First-principles data

Experiment gives unstrained BaZr0.5Ti0.5O3 (alloy, Pm-3m) a band gap of 3.3 eV (diffuse reflectance). Calculations on ordered BaZr0.5Ti0.5O3 in P4/mmm (on the lattice of Sr2ZrTiO6) with DFT (LDA) yield a computed band gap of 2.2 eV.
Experimentally, SiO2 (P3121) has a band gap of 8.6 eV (XPS valence edge plus core-level electron energy loss onset). Calculations on SiO2 in P213 with PBE0@PBE yield a computed band gap of 8.2 eV.
In the lab, AgI (wurtzite, P63mc) shows a band gap of 2.8 eV (300 K). With RPBE, we obtain for silver monoiodide in Fm-3m a computed band gap of 0.9 eV.
With DFT-r2SCAN, we obtain for B3Al2Sb5 in C2 a computed band gap of 0.9 eV.
Calculations on ordered Ba0.5Sr0.5BiSb in Cm (on the lattice of BaCaBi2Sb2) with DFT-PBE yield a computed band gap of 0.0 eV.
With DFT-PBE, we obtain for ZrHf2Si2Ge in Cmmm (at 15 GPa) a computed band gap of 0.0 eV.
With RPBE, we obtain for FeSb2S4 in Pnma (at 3 GPa) (remark: doubtful) a computed band gap of 0.2 eV.
Experiment gives LiNbO3 (R3c) a band gap of 4.0 eV (approximate). With GW (G0W0@PBE), we obtain for ferroelectric LiNbO3 in R3c a computed band gap of 5.0 eV.
With B3LYP, we obtain for MoSeTe in R3m (+4.5% shear strain between [1-100] and [11-20]) a computed band gap of 1.4 eV.
With DFT-PBE, we obtain for Pb3ZrTi2O9 in Cmm2 (+6.75% shear strain between [010] and [100]) a computed band gap of 2.3 eV.
With DFT-HSE06, we obtain for Bi2S2Se in P-3m1 a computed band gap of 0.3 eV.
In experiments on unstrained LaCuOS (tetragonal layered LaCuOS-type, P4/nmm), the band gap is 3.14 eV (powder, optical absorption edge). Calculations on LaCuOS in P4/nmm (-1.5% uniaxial strain along [110]) with WC yield a computed band gap of 1.6 eV.